Calculations on monoclinic PbSrO2 in P2_1/m with HSE yield a computed lowest direct bandgap of 3.43 eV, a computed band gap including spin-orbit coupling of 3.13 eV and a computed minimum direct band gap with spin-orbit coupling of 3.38 eV.

With HSE, we obtain for trigonal MoW3Se4S4 in P3m1 a computed lowest direct bandgap of 1.27 eV, a computed band gap including spin-orbit coupling of 0.97 eV and a computed minimum direct band gap with spin-orbit coupling of 0.97 eV.

Calculations on rhombohedral TaOs3Rb2O12 in R-3m with HSE yield a computed lowest direct bandgap of 0.98 eV.

With r²SCAN, we obtain for rhombohedral SrSeF6 in R-3m a computed lowest direct bandgap of 4.39 eV.

With HSE, we obtain for trigonal PmNdO2S in P3m1 (remark: 4f levels left out) a computed lowest direct bandgap of 4.48 eV.

Calculations on CuAlBr4 in P-42c with HSE yield a computed lowest direct bandgap of 4.12 eV and a computed band gap including spin-orbit coupling of 3.98 eV. Experimentally, CuAlBr4 (P-42c) has an optical gap of 4.39 eV (powder, diffuse reflectance onset).

With HSE, we obtain for monoclinic OsTl2KCl8 in P2/m a computed lowest direct bandgap of 0.80 eV.

Calculations on rhombohedral PbTlSeI in R3m with HSE yield a computed lowest direct bandgap of 1.58 eV, a computed band gap including spin-orbit coupling of 0.89 eV and a computed minimum direct band gap with spin-orbit coupling of 1.06 eV.

Calculations on LiCd4As3 in R-3m with HSE yield a computed lowest direct bandgap of 0.16 eV and a computed band gap including spin-orbit coupling of 0.00 eV.

With HSE, we obtain for ABW-type LiZnPO4·H2O a computed lowest direct bandgap of 6.31 eV and a computed band gap including spin-orbit coupling of 6.22 eV.

Calculations on monoclinic CrScK2Se4 in P2/m with HSE yield a computed lowest direct bandgap of 1.90 eV.

Calculations on cubic Cs2PoCl6 in Fm-3m with HSE yield a computed lowest direct bandgap of 4.26 eV, a computed band gap including spin-orbit coupling of 2.94 eV and a computed minimum direct band gap with spin-orbit coupling of 3.29 eV.

Calculations on triclinic C20H14I2N4O2 in P-1 with HSE yield a computed lowest direct bandgap of 3.29 eV, a computed band gap including spin-orbit coupling of 3.03 eV and a computed minimum direct band gap with spin-orbit coupling of 3.24 eV.

With HSE, we obtain for KYMgCl6 in P-31c a computed lowest direct bandgap of 6.70 eV and a computed band gap including spin-orbit coupling of 6.65 eV.

Calculations on monoclinic C12H14Cl2I4N2Pb in P2_1/c with r2SCAN+rVV10 yield a computed lowest direct bandgap of 2.54 eV and a computed band gap including spin-orbit coupling of 1.82 eV.

With HSE, we obtain for tetragonal SnCdRb2Te4 in I-42m a computed lowest direct bandgap of 1.83 eV, a computed band gap including spin-orbit coupling of 1.27 eV and a computed minimum direct band gap with spin-orbit coupling of 1.78 eV.